First-principles data

chalcopyrite CdGeP2 (I-42d); HSE06+D3 (remark: of the electrons alone, at long wavelengths); refractive index 3.11; birefringence 0.00168; vs expt.: refractive index 3.15 (chalcopyrite, at 10600 nm), size of the birefringence 0.0135 (at 2100 nm, optically positive, prism)
cubic sodium chlorate; HSEsol (remark: of the electrons alone, at long wavelengths); refractive index 1.50; birefringence 0.000; vs expt.: refractive index 1.515
CTGS (P321, no. 150); B3LYP (remark: of the electrons alone, at long wavelengths); refractive index 1.77; birefringence 0.0576
X2-yttrium orthosilicate; HSEsol (remark: of the electrons alone, at long wavelengths); refractive index 1.79; birefringence 0.0231; vs expt.: refractive index 1.8 (monoclinic C, single crystal)
wolframite-type manganese molybdate; PBE (remark: of the electrons alone, at long wavelengths); refractive index 3.56; birefringence 0.845; vs expt.: MnMoO4 (C2/m): refractive index 2.11 (mean index, strongly birefringent)
cryolite (sodium hexafluoroaluminate); PBEsol (remark: of the electrons alone, at long wavelengths); refractive index 1.38; birefringence 0.00166; vs expt.: refractive index 1.3389 (cryolite, at 589 nm, anisotropic crystal), size of the birefringence 0.001 (cryolite, monoclinic, at 589 nm, maximum birefringence)
trigonal Se (P3221); r2SCAN+rVV10 (remark: of the electrons alone, at long wavelengths); refractive index 3.29; birefringence 0.757; vs expt.: refractive index 2.79 (trigonal, single crystal, at 1060 nm, in the basal plane, 296 K), size of the birefringence 1.04 (trigonal)
cadmium antimonide (Pbca, no. 61); r2SCAN+D3 (remark: of the electrons alone, at long wavelengths); refractive index 4.51; birefringence 0.216; vs expt.: refractive index 4.56 (single crystal, along c, polarised mid-infrared interference fringes)
CsCl-type cesium iodide (Pm-3m, no. 221); r2SCAN0 (remark: of the electrons alone, at long wavelengths); refractive index 1.73; birefringence 0.000; vs expt.: refractive index 1.74 (infrared)
zincblende boron phosphide (F-43m, no. 216); r2SCAN (remark: of the electrons alone, at long wavelengths); refractive index 2.96; birefringence 0.000; vs expt.: refractive index 3.32 (at 488 nm, 298 K, Brewster angle)
dysprosium gallium garnet (Ia-3d, no. 230), on the r2SCAN+rVV10 structure; r2SCAN (remark: of the electrons alone, at long wavelengths); refractive index 1.96; birefringence 0.000
barium zinc pyrophosphate (P-1, no. 2); r2SCAN (remark: of the electrons alone, at long wavelengths); refractive index 1.69; birefringence 0.0469
ZnWO4 (P2/c), on the r2SCAN structure; r2SCAN with independent particles and HSE06's gap, at long wavelengths; refractive index 2.22; birefringence 0.137; vs expt.: refractive index 2.2
lawrencite (ferrous chloride), on the r2SCAN+U+rVV10 structure; r2SCAN+U+rVV10 with independent particles and r2SCAN+U+rVV10's gap, at 589 nm; refractive index 1.97; birefringence 0.106; vs expt.: refractive index 1.567 (at 589 nm, 298 K)
yttrium gallium garnet (Ia-3d, no. 230), on the r2SCAN structure; r2SCAN with independent particles and HSE06's gap, at long wavelengths; refractive index 1.89; birefringence 0.000; vs expt.: refractive index 1.93 (single crystal, at 633 nm)
chalcopyrite silver gallium sulfide (I-42d, no. 122); BLYP (remark: of the electrons alone, at long wavelengths); refractive index 2.73; birefringence 0.0166; vs expt.: refractive index 2.4 (chalcopyrite, mid-infrared), size of the birefringence 0.054 (ne < no)
thenardite (Na2SO4) (Fddd); PBE (remark: of the electrons alone, at long wavelengths); refractive index 1.50; birefringence 0.0152; vs expt.: refractive index 1.477 (at 589 nm, 293 K), size of the birefringence 0.013 (thenardite)
NaV2O5 (Pmmn), on the r2SCAN+U structure; PBEsol (remark: on the structure from r²SCAN+U, of the electrons alone, at long wavelengths); refractive index 2.78; birefringence 1.28
rocksalt rubidium chloride, on the r2SCAN+rVV10 structure; HSE06 (remark: on the structure from r²SCAN+rVV10, of the electrons alone, at long wavelengths); refractive index 1.50; birefringence 0.000; vs expt.: refractive index 1.549 (at 300 nm)
columbite calcium metaniobate, on the r2SCAN structure; HSE06 (remark: on the structure from r²SCAN, of the electrons alone, at long wavelengths); refractive index 2.03; birefringence 0.102; vs expt.: refractive index 2.18 (fersmite, single crystal, greatest principal value)
antifluorite Mg2Sn (Fm-3m); r2SCAN (remark: of the electrons alone, at long wavelengths); refractive index 3.83; vs expt.: refractive index 3.94
wurtzite cadmium selenide (P6<sub>3</sub>mc, no. 186); HSE06+D3 (remark: of the electrons alone, at long wavelengths); refractive index 2.44; birefringence 0.0211; vs expt.: refractive index 2.45, size of the birefringence 0.019 (wurtzite, single crystal)
CaTa2O6 (Pnma), on the r2SCAN+D4 structure; r2SCAN (remark: of the electrons alone, at long wavelengths); refractive index 2.14; birefringence 0.181
barium manganite (P6<sub>3</sub>mc, no. 186); RPBE (remark: of the electrons alone, at long wavelengths); refractive index 2.32; birefringence 0.727
ilmenite-type nickel titanate; PBE+D3 (remark: D3 may have made this false; of the electrons alone, at long wavelengths); refractive index 2.96; birefringence 0.0299
sodium iodide (Fm-3m, no. 225); r2SCANh (remark: of the electrons alone, at long wavelengths); refractive index 1.76; birefringence 0.000; vs expt.: refractive index 1.85 (298 K, Tl-activated)
rocksalt cesium fluoride; PBE (remark: of the electrons alone, at long wavelengths); refractive index 1.51; birefringence 0.000; vs expt.: refractive index 1.48 (emission peak 390 nm)
B1 barium oxide; BLYP (remark: of the electrons alone, at long wavelengths); refractive index 2.00; birefringence 0.000; vs expt.: refractive index 1.98 (at 589 nm, made by fusion)
2H-tin disulfide, on the r2SCAN+rVV10 structure; r2SCAN (remark: of the electrons alone, at long wavelengths); refractive index 2.59; birefringence 0.462; vs expt.: refractive index 2.72 (CdI2 type, single crystal, at 2100 nm, in the basal plane, 300 K, reflectivity), size of the birefringence 0.69 (CdI2 type, single crystal, at 690 nm)
spinel cadmium chromium sulfide (Fd-3m, no. 227); PBEsol (remark: of the electrons alone, at long wavelengths); refractive index 3.31; birefringence 0.000; vs expt.: refractive index 3.57 (spinel, at 633 nm, 298 K, ellipsometry)
boron carbide (Cm, no. 8); r2SCAN (remark: of the electrons alone, at long wavelengths); refractive index 2.60; birefringence 0.0398; vs expt.: B4C (trigonal, R-3m): refractive index 3.231 (at 589 nm)
LiBa4Ta3O12 (P63mc); HSE06+D3 (remark: of the electrons alone, at long wavelengths); refractive index 2.04; birefringence 0.0548